## ScAuO2 (R-3m)
DFT-PBEsol results
remark: doubtful: two programs disagree under PBEsol
average linear CTE at 300 K: 4.910 ×10⁻⁶ K⁻¹
Grüneisen parameter at 300 K: 0.848

## Ga4AlN5 (I-4m2)
DFT-PBEsol results
remark: without LO-TO splitting
highest phonon wavenumber at q = 0 (without LO–TO splitting): 760 1/cm

## In2BAlSb2P2 (P1)
DFT (r2SCAN) results
remark: doubtful
me*: 0.20 m_0

## Cs2GeF2Cl4 (I4/mmm), at 2 GPa
r²SCAN+D3(BJ) results
total (electronic + ionic) dielectric constant: 5.1

## Heusler FeCo2Sn (Fm-3m)
DFT (r2SCAN) results
remark: without LO-TO splitting
highest phonon wavenumber at q = 0 (without LO–TO splitting): 233 1/cm

## zinc-blende CdS (F-43m)
PET-MAD-S 1.6 (machine-learned potential) results
average volume per atom: 25.4 Å3/atom
experiment: volume 24.81 Å³/atom (diffraction)

## KLaSe2 (R-3m), on the lattice of RbLaSe2
PBE0@PBE results
computed minimum direct band gap: 4.242 eV

## La4Ti4SiGeO18 (Cm)
hybrid DFT (HSE06) results
largest normal-mode wavenumber at the simulation cell's Brillouin-zone center: 1040 1/cm